Relaxed structures from a DFT study of interstitial Pt in Pb2ZrTiO6 (R3m)

They can include metastable forms and reference structures, such as a clean host or a free molecule. Learned potentials proposed many of the starting structures, and made any amorphous part.

A periodic cell (O36Pb12PtTi6Zr6, charge +4), relaxed in r2SCAN with forces of up to 0.24 eV/Å left:
61
Lattice="5.7339 -6.621 -4.7477 -2.867 8.2762 -4.7477 5.7339 6.621 4.7477" pbc="T T T"
O 4.15 2.585 -7.559
Ti 2.958 1.545 -6.254
Pt 1.288 4.063 -6.312
O 4.315 0.831 -5.26
O 4.285 5.673 -5.345
O 7.092 5.702 -5.299
O 5.599 -1.686 -5.249
O 2.727 3.203 -5.165
O 1.327 5.776 -5.206
Pb 5.75 3.472 -4.864
Pb 2.993 -1.574 -4.84
Zr 5.74 0.054 -3.868
Zr 2.878 4.973 -3.869
Zr 8.555 5.083 -3.915
O 4.349 3.983 -2.899
O 8.664 6.777 -2.863
O 4.167 9.089 -2.923
O 7.135 -1.006 -2.802
O 4.165 -0.847 -2.824
O 5.765 1.714 -2.773
O 7.102 4.083 -2.836
O 2.935 6.713 -2.822
Pb 6.306 -3.11 -2.721
O 1.392 4.184 -2.673
O 7.116 9.014 -2.738
O 1.487 9.078 -2.699
Pb 2.943 1.832 -2.557
Pb 8.501 1.832 -2.543
Pb 0.094 6.423 -2.503
Pb 5.76 6.736 -2.436
Ti 8.726 -1.597 -1.554
Ti 2.795 8.228 -1.59
Ti 2.801 -1.528 -1.521
Ti 0.033 3.314 -1.459
Ti 5.725 3.339 -1.523
O 10.002 2.429 -0.599
O 4.244 2.503 -0.56
O 5.56 4.981 -0.564
O 4.437 7.605 -0.554
O 4.243 12.453 -0.563
O 8.44 -0.053 -0.531
O 2.744 -0.011 -0.47
O 7.115 2.506 -0.531
O 7.268 7.263 -0.549
O 1.53 7.361 -0.5
O 3.037 9.911 -0.496
O 1.342 2.464 -0.445
Pb 5.91 -0.045 -0.202
Pb 3.008 4.964 -0.19
Pb 0.168 0.16 -0.088
Pb 5.244 9.68 0.059
Zr 8.551 1.628 0.725
Zr 2.971 1.596 0.863
Zr 5.797 6.568 0.858
O 2.789 3.424 1.838
O 5.761 8.417 1.813
O 4.376 10.705 1.836
O 7.211 5.66 1.922
O 4.183 5.781 1.914
O 8.545 3.341 1.969
Pb 5.902 3.242 2.269

A periodic cell (O36Pb12PtTi6Zr6, charge +2), relaxed in r2SCAN with forces of up to 0.23 eV/Å left:
61
Lattice="5.7339 -6.621 -4.7477 -2.867 8.2762 -4.7477 5.7339 6.621 4.7477" pbc="T T T"
O 4.202 2.483 -7.608
Pt 1.406 4.123 -6.416
Ti 2.975 1.564 -6.301
O 4.276 0.781 -5.284
O 1.386 5.819 -5.272
O 4.361 5.782 -5.273
O 7.168 5.757 -5.318
O 5.631 -1.704 -5.209
O 2.818 3.227 -5.242
Pb 3.091 -1.614 -4.89
Pb 5.775 3.447 -4.849
Zr 5.778 0.082 -3.879
Zr 2.886 4.956 -3.929
Zr 8.584 5.022 -3.866
Pb 6.258 -3.018 -3.075
O 4.186 -0.8 -2.852
O 5.701 1.807 -2.888
O 6.985 4.204 -2.857
O 2.805 6.694 -2.882
O 8.553 6.765 -2.876
O 4.215 9.024 -2.854
O 7.249 -0.816 -2.804
O 4.28 4.023 -2.843
O 1.299 4.172 -2.788
O 1.525 9.024 -2.833
O 7.179 9.034 -2.797
Pb 8.715 1.576 -2.471
Pb 3.052 1.786 -2.536
Pb 0.173 6.49 -2.531
Pb 5.808 6.68 -2.452
Ti 0.041 3.302 -1.563
Ti 2.819 8.271 -1.551
Ti 8.657 -1.653 -1.501
Ti 2.808 -1.547 -1.522
Ti 5.776 3.325 -1.528
O 4.302 2.433 -0.591
O 7.139 2.476 -0.561
O 1.435 7.375 -0.59
O 7.192 7.36 -0.566
O 2.794 -0.009 -0.514
O 8.59 -0.012 -0.533
O 10.045 2.439 -0.516
O 1.372 2.477 -0.484
O 5.587 4.942 -0.525
O 4.266 7.424 -0.531
O 2.824 9.892 -0.511
O 4.288 12.392 -0.539
Pb 3.113 5.074 -0.191
Pb 5.825 -0.053 -0.119
Pb 0.11 0.138 -0.116
Pb 5.276 9.711 0.023
Zr 8.543 1.644 0.765
Zr 2.964 1.632 0.856
Zr 5.839 6.595 0.856
O 2.922 3.419 1.871
O 8.583 3.393 1.924
O 7.201 5.646 1.943
O 4.224 5.79 1.896
O 5.683 8.33 1.96
O 4.277 10.723 1.999
Pb 5.778 3.386 2.296

A periodic cell (O36Pb12PtTi6Zr6, charge +3, atomic moments summing to 0.9 μB), relaxed in r2SCAN with forces of up to 0.27 eV/Å left:
61
Lattice="5.7339 -6.621 -4.7477 -2.867 8.2762 -4.7477 5.7339 6.621 4.7477" pbc="T T T"
O 4.169 2.541 -7.576
Pt 1.346 4.088 -6.359
Ti 2.957 1.548 -6.263
O 4.295 0.801 -5.266
O 4.296 5.715 -5.349
O 7.104 5.71 -5.287
O 5.61 -1.702 -5.22
O 2.766 3.21 -5.192
O 1.346 5.793 -5.235
Pb 3.008 -1.576 -4.853
Pb 5.746 3.478 -4.858
Zr 5.745 0.067 -3.865
Zr 2.879 4.973 -3.9
Zr 8.559 5.06 -3.888
Pb 6.293 -3.047 -2.876
O 4.327 4.005 -2.885
O 2.913 6.72 -2.866
O 8.625 6.774 -2.864
O 4.192 9.089 -2.869
O 7.201 -0.914 -2.821
O 4.172 -0.824 -2.828
O 5.76 1.762 -2.83
O 7.064 4.118 -2.83
O 7.145 9.013 -2.759
O 1.514 9.052 -2.764
O 1.354 4.191 -2.711
Pb 2.965 1.823 -2.537
Pb 8.534 1.796 -2.503
Pb 0.111 6.428 -2.491
Pb 5.757 6.708 -2.421
Ti 2.799 8.242 -1.561
Ti 8.702 -1.616 -1.524
Ti 2.8 -1.535 -1.519
Ti 0.029 3.297 -1.494
Ti 5.728 3.338 -1.517
O 10.021 2.42 -0.559
O 4.257 2.476 -0.581
O 1.483 7.346 -0.554
O 4.259 12.413 -0.553
O 8.466 -0.051 -0.505
O 2.735 -0.005 -0.496
O 1.352 2.472 -0.451
O 7.124 2.492 -0.542
O 5.57 4.962 -0.543
O 7.232 7.297 -0.547
O 4.354 7.513 -0.529
O 2.922 9.89 -0.487
Pb 5.891 -0.061 -0.154
Pb 3.051 5.019 -0.169
Pb 0.148 0.142 -0.097
Pb 5.246 9.687 0.069
Zr 8.555 1.631 0.742
Zr 2.965 1.601 0.871
Zr 5.793 6.582 0.881
O 2.846 3.424 1.839
O 8.564 3.364 1.949
O 7.214 5.639 1.917
O 4.203 5.768 1.93
O 5.755 8.369 1.901
O 4.312 10.697 1.923
Pb 5.863 3.274 2.288

A periodic cell (O36Pb12PtTi6Zr6, charge +5, atomic moments summing to 0.9 μB), relaxed in r2SCAN with forces of up to 0.13 eV/Å left:
61
Lattice="5.7339 -6.621 -4.7477 -2.867 8.2762 -4.7477 5.7339 6.621 4.7477" pbc="T T T"
O 3.058 0.194 -7.608
O 4.128 2.726 -7.542
Pt 1.312 4.1 -6.354
Ti 2.914 1.528 -6.204
O 4.349 5.576 -5.366
O 5.47 -1.642 -5.291
O 1.39 5.827 -5.259
O 7.196 5.867 -5.308
O 4.366 0.979 -5.235
O 2.68 3.204 -5.156
Pb 2.943 -1.65 -4.855
Pb 5.746 3.381 -4.838
Zr 5.707 0.008 -3.874
Zr 2.86 4.947 -3.853
Zr 8.53 5.099 -3.896
O 7.066 -1.172 -2.859
O 4.314 3.9 -2.909
O 4.13 9.167 -2.921
O 4.065 -0.695 -2.816
O 5.893 1.703 -2.806
O 7.035 4.203 -2.837
O 3.084 6.694 -2.818
Pb 6.462 -3.292 -2.692
O 1.326 4.269 -2.679
O 1.462 8.942 -2.737
O 7.103 9.011 -2.725
Pb 2.98 1.729 -2.616
Pb 8.519 1.768 -2.567
Pb 0.036 6.454 -2.516
Pb 5.705 6.699 -2.446
Ti 8.745 -1.604 -1.555
Ti 2.796 8.227 -1.574
Ti 2.776 -1.532 -1.512
Ti 5.741 3.346 -1.528
Ti 0.016 3.33 -1.449
O 8.354 -0.043 -0.563
O 4.326 2.388 -0.584
O 10.045 2.379 -0.582
O 5.51 4.993 -0.574
O 4.48 7.668 -0.561
O 7.172 2.607 -0.539
O 7.318 7.217 -0.507
O 1.587 7.276 -0.493
O 2.944 9.892 -0.476
O 4.341 12.3 -0.542
O 2.634 -0.017 -0.449
O 1.351 2.62 -0.338
Pb 5.884 -0.082 -0.187
Pb 2.945 4.981 -0.219
Pb 0.13 0.209 -0.073
Pb 5.214 9.754 0.073
Zr 8.532 1.622 0.72
Zr 3.049 1.602 0.822
Zr 5.766 6.586 0.874
O 5.818 8.437 1.831
O 2.949 3.392 1.875
O 8.612 3.39 1.909
O 4.082 5.896 1.876
O 4.307 10.658 1.867
O 7.104 5.601 1.985
Pb 5.905 3.244 2.268

A periodic cell (O36Pb12PtTi6Zr6, charge +5, atomic moments summing to 0.9 μB), relaxed in r2SCAN with forces of up to 0.31 eV/Å left:
61
Lattice="5.7339 -6.621 -4.7477 -2.867 8.2762 -4.7477 5.7339 6.621 4.7477" pbc="T T T"
O 2.999 0.146 -7.591
O 4.179 2.514 -7.573
Ti 3.027 1.612 -6.272
O 4.394 0.879 -5.275
O 3.035 3.313 -5.281
O 1.545 5.888 -5.332
O 7.264 5.909 -5.311
O 5.63 -1.688 -5.193
Pb 2.992 -1.756 -4.906
Pb 5.597 3.136 -4.917
O 4.477 5.837 -4.945
Zr 2.707 4.863 -3.954
Zr 8.428 5.006 -3.86
Zr 5.775 -0.072 -3.815
O 1.163 4.096 -2.894
O 4.037 -0.733 -2.847
O 5.607 1.755 -2.782
O 6.873 4.282 -2.785
Pb 5.352 6.005 -2.835
O 4.217 4.096 -2.727
O 2.929 6.631 -2.704
O 4.258 9.098 -2.707
O 7.192 9.087 -2.688
Pb 5.926 -3.426 -2.605
Pb 8.735 1.513 -2.63
O 1.447 9.044 -2.622
O 6.974 -0.979 -2.501
Pb 2.982 1.531 -2.483
Pb -0.166 6.467 -2.522
Ti 2.942 -1.683 -1.558
Ti 8.674 -1.67 -1.561
Pt 5.772 8.296 -1.601
Ti 5.697 3.182 -1.454
Ti 2.682 8.199 -1.501
Ti 0.011 3.255 -1.404
O 2.743 -0.048 -0.464
O 8.54 0.03 -0.527
O 1.367 2.467 -0.48
O 4.226 2.49 -0.482
O 10.005 2.53 -0.469
O 5.509 4.963 -0.495
O 4.319 7.5 -0.498
O 7.087 2.542 -0.445
O 7.243 7.466 -0.434
O 4.474 12.203 -0.414
Pb 5.962 -0.264 -0.267
O 1.533 7.385 -0.307
O 2.958 9.859 -0.342
Pb 0.221 -0.048 -0.22
Pb 3.009 4.821 -0.209
Pb 5.33 10.154 0.24
Zr 8.58 1.679 0.732
Zr 2.944 1.594 0.91
Zr 5.758 6.535 0.901
O 8.549 3.445 1.874
O 4.02 5.863 1.858
O 5.499 8.383 1.906
O 2.741 3.392 1.986
O 4.247 10.813 2.044
O 7.009 5.661 2.164
Pb 5.979 3.237 2.295

A periodic cell (O36Pb12PtTi6Zr6, charge +4), relaxed in r2SCAN with forces of up to 0.23 eV/Å left:
61
Lattice="5.7339 -6.621 -4.7477 -2.867 8.2762 -4.7477 5.7339 6.621 4.7477" pbc="T T T"
O 4.153 2.485 -7.569
Ti 2.905 1.79 -6.297
O 5.447 -1.599 -5.385
Pb 3.227 -1.137 -5.263
O 4.383 5.624 -5.329
O 7.268 5.82 -5.341
O 1.511 5.855 -5.344
O 4.249 0.88 -5.193
O 2.711 3.285 -5.248
Pb 5.783 3.311 -4.875
Pb 0.051 3.444 -4.864
Zr 5.845 -0.012 -3.898
Zr 8.648 4.92 -3.888
Zr 2.907 4.968 -3.906
O 7.175 -1.119 -2.859
O 4.147 -0.792 -2.92
O 7.028 4.083 -2.881
O 1.222 4.269 -2.878
O 2.812 6.726 -2.871
O 1.513 9.134 -2.884
O 0.172 1.719 -2.753
O 5.758 1.703 -2.839
O 4.315 4.012 -2.807
O 7.183 8.807 -2.826
O 4.212 9.032 -2.848
Pb 3.005 1.505 -2.652
O 8.68 6.52 -2.628
Pb 0.206 6.582 -2.575
Pb 5.772 -3.162 -2.529
Pb 8.703 1.768 -2.491
Pb 5.943 6.643 -2.47
Pb 2.441 11.219 -2.389
Ti 5.632 3.228 -1.659
Ti 2.899 -1.677 -1.457
Ti 8.593 -1.628 -1.517
Ti 0.036 3.25 -1.526
Ti 2.957 8.161 -1.541
O 2.73 0.008 -0.592
O 4.319 2.38 -0.592
O 1.47 7.373 -0.562
O 2.746 9.914 -0.613
O 8.52 -0.098 -0.482
O 10.119 2.288 -0.534
O 7.158 2.44 -0.511
O 7.242 7.282 -0.491
O 4.332 7.46 -0.529
O 1.441 2.737 -0.421
O 5.673 4.857 -0.44
O 4.477 12.336 -0.365
Pb 5.778 0.082 -0.08
Pb 2.991 4.875 -0.09
Zr 2.78 1.597 0.755
Pt 7.115 4.041 0.766
Zr 8.675 1.55 0.867
Zr 5.702 6.698 0.881
O 3.137 3.362 1.871
O 4.151 5.896 1.949
O 4.247 10.456 1.914
O 8.607 3.336 1.968
O 7.122 5.627 2.021
Pb 5.699 6.52 4.48

A periodic cell (O36Pb12PtTi6Zr6, charge +3, atomic moments summing to 0.9 μB), relaxed in r2SCAN with forces of up to 0.13 eV/Å left:
61
Lattice="5.7339 -6.621 -4.7477 -2.867 8.2762 -4.7477 5.7339 6.621 4.7477" pbc="T T T"
O 4.125 2.469 -7.601
Ti 2.881 1.739 -6.258
Pb 3.317 -1.297 -5.462
O 5.617 -1.66 -5.308
O 4.266 0.832 -5.254
O 4.342 5.671 -5.313
O 1.478 5.798 -5.323
O 7.19 5.803 -5.309
O 2.728 3.275 -5.241
Pb 5.816 3.28 -4.857
Pb 0.116 3.407 -4.874
Zr 5.808 -0.027 -3.879
Zr 8.644 4.932 -3.945
Zr 2.923 4.953 -3.894
O 5.765 1.733 -2.869
O 7.016 4.121 -2.881
O 1.23 4.23 -2.893
O 2.787 6.715 -2.869
O 4.184 9.055 -2.85
O 7.184 -1.066 -2.839
O 4.207 -0.78 -2.821
O 4.306 4.009 -2.786
O 8.571 6.607 -2.766
O 7.171 8.89 -2.811
O 1.468 9.077 -2.838
Pb 3 1.455 -2.585
Pb 0.268 6.605 -2.563
Pb 5.798 -3.17 -2.504
Pb 8.75 1.775 -2.492
Pb 5.966 6.627 -2.505
Pb 2.434 11.24 -2.402
Ti 5.641 3.234 -1.648
Ti 2.906 -1.685 -1.462
Ti 8.597 -1.616 -1.506
Ti 0.067 3.249 -1.52
Ti 2.953 8.175 -1.518
O 2.762 -0.021 -0.555
O 4.353 2.352 -0.572
O 1.471 7.363 -0.554
O 8.513 -0.067 -0.492
O 10.123 2.313 -0.531
O 7.173 2.471 -0.531
O 1.468 2.587 -0.526
O 5.673 4.88 -0.467
O 4.31 7.427 -0.536
O 7.196 7.355 -0.53
O 2.743 9.871 -0.536
O 4.428 12.341 -0.419
Pb 5.777 0.06 -0.073
Pb 2.949 4.925 -0.057
Pt 7.142 4.088 0.733
Zr 2.792 1.596 0.8
Zr 8.663 1.572 0.865
Zr 5.711 6.683 0.863
O 3.015 3.359 1.869
O 8.625 3.366 1.943
O 4.15 5.853 1.919
O 5.778 8.394 1.898
O 7.165 5.682 1.999
O 4.208 10.595 2.032
Pb 5.751 6.55 4.62

A periodic cell (O36Pb12PtTi6Zr6, charge +3, atomic moments summing to 0.9 μB), relaxed in r2SCAN with forces of up to 0.18 eV/Å left:
61
Lattice="5.7339 -6.621 -4.7477 -2.867 8.2762 -4.7477 5.7339 6.621 4.7477" pbc="T T T"
O 4.14 2.495 -7.573
Ti 2.898 1.772 -6.253
Pb 3.328 -1.286 -5.49
O 4.349 5.682 -5.297
O 1.472 5.779 -5.304
O 7.186 5.802 -5.293
O 5.617 -1.679 -5.239
O 4.268 0.831 -5.241
O 2.733 3.268 -5.185
Pb 5.842 3.322 -4.866
Pb 0.161 3.441 -4.91
Zr 8.669 4.974 -3.953
Zr 5.82 0.004 -3.875
Zr 2.94 4.987 -3.887
O 5.737 1.771 -2.87
O 6.995 4.167 -2.856
O 1.226 4.251 -2.865
O 2.778 6.745 -2.86
O 7.197 -1.025 -2.814
O 7.179 8.928 -2.788
O 1.462 9.102 -2.805
O 4.185 9.092 -2.814
O 4.258 -0.771 -2.747
O 4.283 4.039 -2.736
O 8.561 6.627 -2.744
Pb 3.062 1.535 -2.555
Pb 0.284 6.68 -2.57
Pb 5.768 -3.088 -2.518
Pb 8.822 1.768 -2.506
Pb 5.984 6.664 -2.52
Pb 2.458 11.269 -2.386
Ti 5.68 3.283 -1.654
Ti 8.604 -1.597 -1.496
Ti 0.096 3.302 -1.529
Ti 2.969 8.202 -1.508
Ti 2.921 -1.64 -1.447
O 4.366 2.344 -0.562
O 2.79 -0.03 -0.49
O 10.14 2.283 -0.519
O 7.176 2.497 -0.511
O 1.467 2.554 -0.543
O 1.47 7.372 -0.546
O 4.294 7.416 -0.516
O 7.184 7.381 -0.528
O 2.737 9.88 -0.494
O 8.52 -0.071 -0.447
O 5.668 4.894 -0.429
O 4.438 12.332 -0.418
Pb 5.769 0.115 -0.079
Pb 2.992 4.99 -0.049
Pt 7.165 4.12 0.748
Zr 2.806 1.645 0.814
Zr 8.668 1.601 0.865
Zr 5.752 6.717 0.866
O 3.034 3.398 1.872
O 8.647 3.39 1.946
O 4.166 5.896 1.947
O 5.723 8.436 1.888
O 7.196 5.713 2.017
O 4.183 10.649 2.101
Pb 5.743 6.663 4.61

A periodic cell (O78Pb26PtTi13Zr13, charge +4), relaxed in r2SCAN:
131
Lattice="11.4679 -3.3105 4.7477 8.6009 1.6552 -9.4954 2.867 8.2762 9.4954" pbc="T T T"
O 9.915 2.485 -7.596
Ti 8.607 1.66 -6.228
O 7.185 0.784 -5.295
O 12.925 0.801 -5.32
O 10.049 0.916 -5.263
O 15.77 0.899 -5.257
O 8.469 3.317 -5.328
Pb 11.411 3.342 -4.776
Zr 11.469 0.019 -3.862
Zr 17.221 0.031 -3.852
Zr 8.569 4.974 -3.904
O 18.67 -0.969 -2.872
O 12.931 -0.939 -2.87
O 9.988 3.909 -2.886
O 7.036 4.098 -2.889
O 12.709 4.239 -2.876
O 15.629 -0.734 -2.828
O 5.811 1.718 -2.848
O 11.563 1.762 -2.829
O 17.335 1.761 -2.827
Pb 8.66 1.776 -2.502
Pb 11.68 6.629 -2.536
Pb 14.382 1.594 -2.45
Ti 5.585 3.228 -1.679
Ti 14.36 -1.656 -1.463
Ti 11.477 3.259 -1.518
Ti 17.185 3.32 -1.484
O 14.2 0.035 -0.561
O 4.295 2.383 -0.623
O 10.056 2.411 -0.566
O 15.812 2.399 -0.55
O 11.209 5.024 -0.638
O 12.924 7.37 -0.564
O 2.816 -0.032 -0.539
O 8.513 -0.031 -0.536
O 7.121 2.479 -0.514
O 12.913 2.624 -0.523
O 18.697 2.599 -0.549
O 17.091 4.951 -0.528
Pb 8.984 5.499 -0.533
O 9.994 7.526 -0.48
Pb 11.567 -0.056 -0.067
Pb 17.256 -0.033 -0.144
Pb 5.767 0.083 -0.065
Pb 14.422 4.946 -0.06
Pt 7.093 4.091 0.741
Zr 2.796 1.617 0.802
Zr 8.669 1.593 0.855
Zr 14.324 1.675 0.876
Zr 11.532 6.651 0.913
O 9.867 5.843 1.812
O 11.516 -1.567 1.886
O 7.126 0.724 1.879
O 10.074 0.683 1.915
O 15.798 0.705 1.887
O 12.771 0.841 1.888
O 4.442 0.908 1.862
O 3.084 3.392 1.852
O 8.569 3.378 1.949
O 14.417 3.412 1.888
O 12.916 5.617 1.906
O 18.627 5.562 1.88
O 15.624 5.823 1.874
O 11.535 8.372 1.922
O 7.123 5.684 1.994
O 20.16 3.227 2.135
Pb 14.23 -1.756 2.238
Pb 8.715 -1.493 2.273
Pb 11.559 3.385 2.282
Pb 17.291 3.407 2.282
Pb 8.72 8.253 2.258
Pb 14.367 8.261 2.343
Pb 5.281 3.052 2.401
Ti 5.784 -0.064 3.232
Ti 14.351 4.968 3.247
Ti 20.045 5.111 3.213
Ti 11.486 0.041 3.262
Ti 8.622 4.977 3.304
O 5.687 1.705 4.133
O 4.379 4.185 4.108
O 10.057 -0.882 4.186
O 12.911 -0.793 4.197
O 11.395 1.65 4.2
O 12.975 4.048 4.198
O 18.684 4.054 4.225
O 10.117 4.21 4.15
O 15.83 4.204 4.166
O 14.253 6.636 4.173
O 19.959 6.646 4.209
O 8.54 6.652 4.162
O 17.123 1.581 4.272
O 7.299 4.138 4.346
Pb 11.446 -3.297 4.717
Pb 8.616 1.718 4.697
Pb 14.372 1.688 4.693
Pb 5.76 6.582 4.673
Pb 11.504 6.636 4.721
Pb 17.219 6.706 4.741
Zr 5.775 3.301 5.641
Zr 11.482 3.315 5.617
Zr 17.147 3.424 5.641
Zr 8.606 8.24 5.618
O 9.891 2.552 6.63
O 15.576 2.588 6.602
O 11.568 5.038 6.64
O 5.686 5.065 6.626
O 10.056 7.266 6.649
O 7.041 7.416 6.624
O 12.786 7.453 6.646
O 7.183 2.326 6.665
O 12.907 2.272 6.654
O 17.281 5.104 6.678
O 4.35 7.387 6.66
Pb 11.417 0.046 7.038
Pb 8.664 4.979 7.028
Pb 14.345 5.074 7.046
Ti 14.268 1.726 7.987
Ti 5.764 6.607 7.999
Ti 11.475 6.647 7.991
O 7.2 5.816 8.924
O 12.906 5.806 8.939
O 12.981 0.726 8.955
O 14.272 3.291 8.969
O 10.106 5.647 8.957
O 15.768 5.783 8.956
O 18.646 5.896 8.996
Pb 11.415 3.486 9.342
Zr 8.579 4.997 10.368
Zr 14.321 4.952 10.387
O 12.718 4.135 11.377
O 8.572 6.734 11.395

A periodic cell (O78Pb26PtTi13Zr13, charge +2), relaxed in r2SCAN:
131
Lattice="11.4679 -3.3105 4.7477 8.6009 1.6552 -9.4954 2.867 8.2762 9.4954" pbc="T T T"
O 9.973 2.443 -7.615
Ti 8.633 1.638 -6.265
O 7.184 0.832 -5.334
O 10.055 0.85 -5.309
O 12.925 0.851 -5.314
O 15.801 0.864 -5.311
O 8.57 3.324 -5.326
Pb 11.58 3.295 -4.81
Zr 11.522 0.013 -3.867
Zr 17.242 0.013 -3.875
Zr 8.716 4.935 -3.882
O 13.006 -0.903 -2.886
O 15.7 -0.871 -2.892
O 18.74 -0.875 -2.872
O 5.735 1.795 -2.907
O 11.496 1.757 -2.868
O 17.229 1.769 -2.873
O 10.147 4.044 -2.855
O 7.095 4.124 -2.905
O 12.833 4.109 -2.877
Pb 8.764 1.615 -2.467
Pb 14.403 1.708 -2.514
Pb 11.553 6.664 -2.453
Ti 17.217 3.332 -1.564
Ti 14.367 -1.655 -1.532
Ti 5.825 3.212 -1.545
Ti 11.494 3.35 -1.503
O 2.848 0.003 -0.554
O 8.636 0.015 -0.552
O 14.331 -0.012 -0.583
O 4.361 2.41 -0.58
O 7.203 2.474 -0.582
O 10.079 2.46 -0.569
O 12.928 2.5 -0.59
O 15.793 2.474 -0.586
O 18.631 2.495 -0.554
O 11.44 4.982 -0.574
O 12.948 7.42 -0.571
O 10.104 7.498 -0.57
O 17.153 4.967 -0.544
Pb 11.449 0.017 -0.072
Pb 5.797 0.061 -0.055
Pb 17.36 0.074 -0.106
Pb 8.647 5.045 -0.064
Pb 14.48 5.072 -0.103
Zr 14.283 1.624 0.738
Zr 2.914 1.643 0.879
Zr 8.639 1.689 0.879
Zr 11.505 6.639 0.865
Pb 17.768 3.625 1.664
O 12.815 0.806 1.848
O 15.688 5.794 1.847
O 11.483 -1.527 1.873
O 4.375 0.737 1.893
O 10.128 0.789 1.895
O 15.813 0.759 1.907
O 7.073 0.853 1.87
O 2.858 3.381 1.949
O 8.609 3.44 1.862
O 14.325 3.391 1.893
O 20.155 3.418 1.87
O 7.233 5.738 1.858
O 12.989 5.709 1.876
O 9.943 5.794 1.853
O 18.752 5.807 1.888
O 11.508 8.386 1.877
Pb 8.642 -1.688 2.286
Pb 14.383 -1.617 2.321
Pb 11.494 3.33 2.31
Pb 5.814 3.355 2.286
Pb 8.621 8.287 2.28
Pb 14.406 8.396 2.293
Pt 15.756 2.471 3.033
Ti 5.786 0.029 3.25
Ti 11.449 -0.003 3.214
Ti 8.621 4.991 3.222
Ti 14.271 5.086 3.217
Ti 20.139 4.997 3.268
O 10.056 -0.825 4.17
O 12.929 -0.789 4.175
O 17.193 1.598 4.204
O 5.726 1.68 4.178
O 11.472 1.671 4.186
O 7.182 4.143 4.158
O 18.712 4.148 4.172
O 4.323 4.173 4.205
O 10.034 4.152 4.154
O 12.88 4.184 4.175
O 15.736 4.166 4.18
O 8.596 6.633 4.177
O 14.335 6.643 4.185
O 20.102 6.654 4.174
Pb 11.51 -3.292 4.71
Pb 8.62 1.674 4.675
Pb 5.823 6.649 4.69
Pb 17.276 6.63 4.682
Pb 11.48 6.689 4.715
Pb 13.935 1.482 4.82
Zr 5.762 3.342 5.619
Zr 17.206 3.312 5.586
Zr 11.437 3.381 5.629
Zr 8.621 8.305 5.603
O 7.229 2.392 6.624
O 9.901 2.498 6.609
O 5.781 5.078 6.634
O 11.438 5.112 6.631
O 17.209 5.063 6.58
O 4.408 7.388 6.635
O 7.108 7.429 6.632
O 10.126 7.439 6.626
O 12.823 7.449 6.629
O 12.896 2.47 6.716
O 15.667 2.489 6.668
Pb 14.432 4.946 7.019
Pb 8.643 5.042 7.046
Pb 11.522 -0.013 7.086
Ti 14.412 1.665 7.998
Ti 11.498 6.645 7.997
Ti 5.758 6.651 7.987
O 12.92 0.829 8.938
O 7.182 5.805 8.929
O 10.028 5.841 8.912
O 12.899 5.778 8.927
O 15.787 5.765 8.893
O 18.64 5.768 8.892
O 14.277 3.316 8.964
Pb 11.766 3.383 9.316
Zr 14.408 5 10.375
Zr 8.634 5.06 10.362
O 12.853 4.138 11.361
O 8.645 6.762 11.39
